Calculations on barium indate (Ima2) (+2.4% strain applied along the [100] axis) with r2SCAN yield a lattice constant a of 17.11 Å, a lattice constant b of 6.067 Å, a lattice constant c of 5.942 Å, a density of 6.291 g/cm³, a mean distance to the nearest neighbour of 2.217 Å and a shortest distance from In to its first shell of neighbours of 2.055 Å. As measured, Ba2In2O5 (Ima2) has a = 16.754, b = 6.105, c = 5.973 Å (diffraction, on the paper's own axes). Calculations on Sn3Ge4C (P3m1) (+2% uniaxial strain along [0001]) with r2SCAN yield a lattice constant a of 4.036 Å, a lattice constant c of 13.80 Å, a density of 5.619 g/cm³, a mean distance to the nearest neighbour of 2.396 Å, a shortest distance from C to its first shell of neighbours of 2.027 Å and a longest distance from C to its first shell of neighbours of 2.027 Å. Calculations on Ti5Al2 (C2/m) (external pressure of 3 GPa) with r2SCAN yield a lattice constant a of 9.292 Å, a lattice constant b of 3.845 Å, a lattice constant c of 6.381 Å, a density of 4.300 g/cm³, a mean distance to the nearest neighbour of 2.776 Å and a shortest distance from Al to its first shell of neighbours of 2.787 Å. Calculations on CdSnAsSb (R3m) (+1.5% strain applied along the [0001] axis) with r2SCAN yield a lattice constant a of 4.465 Å, a lattice constant c of 22.23 Å, a density of 5.553 g/cm³, a mean distance to the nearest neighbour of 2.668 Å, a shortest distance from As to its first shell of neighbours of 2.582 Å and a longest distance from As to its first shell of neighbours of 2.626 Å. Calculations on LiHg2TlS4 (I-42m) with r2SCAN yield a lattice constant a of 5.842 Å, a lattice constant c of 11.67 Å, a density of 6.178 g/cm³, a mean distance to the nearest neighbour of 2.484 Å and a mean distance from S to its 4 nearest neighbours of 2.529 Å. Calculations on TiPt6Pd (P4/mmm) with r2SCAN yield a lattice constant a of 5.557 Å, a lattice constant c of 3.909 Å, a density of 18.23 g/cm³, a mean distance to the nearest neighbour of 2.748 Å, a shortest distance from Ti to its first shell of neighbours of 2.747 Å and a longest distance from Ti to its first shell of neighbours of 2.779 Å. Calculations on D022 vanadium trialuminide (I4/mmm) with r2SCAN yield a lattice constant a of 3.744 Å, a lattice constant c of 8.241 Å, a density of 3.791 g/cm³, a mean distance to the nearest neighbour of 2.648 Å, a shortest distance from Al to its first shell of neighbours of 2.648 Å and a longest distance from Al to its first shell of neighbours of 2.784 Å. In experiments on VAl3 (I4/mmm), a = 3.78, c = 8.321 Å (diffraction). With r2SCAN, we obtain for nickel germanide (P4/nmm) a lattice constant a of 3.298 Å, a lattice constant c of 4.768 Å, a density of 8.409 g/cm³, a mean distance to the nearest neighbour of 2.341 Å, a shortest distance from Ni to its first shell of neighbours of 2.341 Å and a longest distance from Ni to its first shell of neighbours of 2.775 Å. With r2SCAN, we obtain for Pt5Au (P4/mmm) (at 5 GPa) a lattice constant a of 2.792 Å, a lattice constant c of 11.81 Å, a density of 21.15 g/cm³, a mean distance to the nearest neighbour of 2.763 Å, a shortest distance from Pt to its first shell of neighbours of 2.754 Å and a longest distance from Pt to its first shell of neighbours of 2.849 Å. With r2SCAN, we obtain for BaAu2AgZn2 (C2/m) a lattice constant a of 7.844 Å, a lattice constant b of 4.527 Å, a lattice constant c of 7.460 Å, a density of 9.652 g/cm³, a mean distance to the nearest neighbour of 2.806 Å and a mean distance from Ba to its 14 nearest neighbours of 3.570 Å. Calculations on Zn5SSe4 (R3m) with PBEsol yield a lattice constant a of 3.944 Å, a lattice constant c of 48.33 Å, a density of 5.163 g/cm³, a mean distance to the nearest neighbour of 2.400 Å, a shortest distance from S to its first shell of neighbours of 2.321 Å and a longest distance from S to its first shell of neighbours of 2.377 Å. With r2SCAN, we obtain for cubic zinc selenide (-3% strain applied along the [111] axis) a lattice constant a of 5.638 Å, a density of 5.355 g/cm³, a mean distance to the nearest neighbour of 2.425 Å, a shortest distance from Zn to its first shell of neighbours of 2.425 Å, a longest distance from Zn to its first shell of neighbours of 2.447 Å and a mean transverse strain of 0.766 %. Measurements on unstrained ZnSe (F-43m) find a = 5.67 Å (298 K) and a density of 5.26 g/cm³ (300 K). Calculations on LuC3O6H3 (R3m) with r2SCAN yield a lattice constant a of 10.24 Å, a lattice constant c of 3.912 Å, a density of 4.345 g/cm³ and a mean distance to the nearest neighbour of 1.264 Å. With r2SCAN, we obtain for CuIn3P2Te2 (P-4m2) a lattice constant a of 4.286 Å, a lattice constant c of 12.17 Å, a density of 5.386 g/cm³ and a mean distance to the nearest neighbour of 2.573 Å. With HSE06, we obtain for antiperovskite Mg3NAs (Pm-3m) a lattice constant a of 4.198 Å, a density of 3.632 g/cm³, a mean distance to the nearest neighbour of 2.273 Å, a shortest distance from As to its first shell of neighbours of 2.969 Å and a longest distance from As to its first shell of neighbours of 2.969 Å. Calculations on alpha-vanadium(V) oxide (Pmmn) (biaxially strained by +3% in the (100) plane) with r2SCAN yield a lattice constant a of 3.475 Å, a lattice constant b of 11.86 Å, a density of 3.251 g/cm³, a mean distance to the nearest neighbour of 1.684 Å, a longest distance from O to its first shell of neighbours of 2.097 Å and a strain normal to the (100) plane of -1.867 %. Measurements on V2O5 (Pmmn) find a = 3.571, b = 11.544, c = 4.383 Å (diffraction, on the paper's own axes). Measurements on unstrained V2O5 (shcherbinaite, Pmmn) find a density of 3.36 g/cm³ (synthetic). Calculations on InAl2NAs2 (I-4m2) (+3% biaxial strain in the (001) plane) with r2SCAN yield a lattice constant a of 3.938 Å, a lattice constant c of 15.11 Å, a density of 4.715 g/cm³, a mean distance to the nearest neighbour of 2.283 Å, a shortest distance from In to its first shell of neighbours of 2.576 Å and a longest distance from In to its first shell of neighbours of 2.576 Å. With PBEsol, we obtain for BaIr3B2 (P6/mmm) a lattice constant a of 5.751 Å, a lattice constant c of 2.929 Å, a density of 14.56 g/cm³ and a mean distance to the nearest neighbour of 2.333 Å. With r2SCAN, we obtain for BeCdSn2SbAs3 (Cm) (biaxially strained by -2.4% in the (001) plane) a lattice constant a of 8.304 Å, a lattice constant b of 8.312 Å, a lattice constant c of 7.262 Å, a density of 5.659 g/cm³, a mean distance to the nearest neighbour of 2.412 Å and a shortest distance from Sb to its first shell of neighbours of 2.433 Å. With r2SCAN, we obtain for CaGe4O9 (C2) (-1% biaxial strain in the (010) plane) a lattice constant a of 7.136 Å, a lattice constant b of 11.22 Å, a lattice constant c of 4.668 Å, a density of 4.695 g/cm³, a mean distance to the nearest neighbour of 1.800 Å and a shortest distance from Ca to its first shell of neighbours of 2.411 Å. Experimentally, unstrained CaGe4O9 (hexagonal) has a density of 4.61 g/cm³. With PBEsol, we obtain for NaLi2As (R3m) a lattice constant a of 4.381 Å, a lattice constant c of 14.89 Å, a density of 2.249 g/cm³ and a mean distance to the nearest neighbour of 2.617 Å. With PBEsol, we obtain for In3NAs2 (P3m1) (+3% uniaxial strain along [0001]) a lattice constant a of 3.992 Å, a lattice constant c of 10.38 Å, a density of 5.891 g/cm³, a mean distance to the nearest neighbour of 2.408 Å, a shortest distance from As to its first shell of neighbours of 2.572 Å and a longest distance from As to its first shell of neighbours of 2.700 Å. Calculations on Y2NO (C2/m) with r2SCAN yield a lattice constant a of 5.922 Å, a lattice constant b of 3.421 Å, a lattice constant c of 5.945 Å, a density of 6.074 g/cm³, a mean distance to the nearest neighbour of 2.406 Å and a mean distance from N to its 6 nearest neighbours of 2.391 Å. With r2SCAN, we obtain for hafnia (P4_2/nmc) (biaxially strained by -3% in the (110) plane) a lattice constant a of 3.530 Å, a lattice constant c of 5.018 Å, a density of 11.19 g/cm³, a mean distance to the nearest neighbour of 2.050 Å, a shortest distance from Hf to its first shell of neighbours of 2.050 Å and a longest distance from Hf to its first shell of neighbours of 2.294 Å. In the lab, unstrained HfO2 (phase not stated) shows a density of 10.2 g/cm³.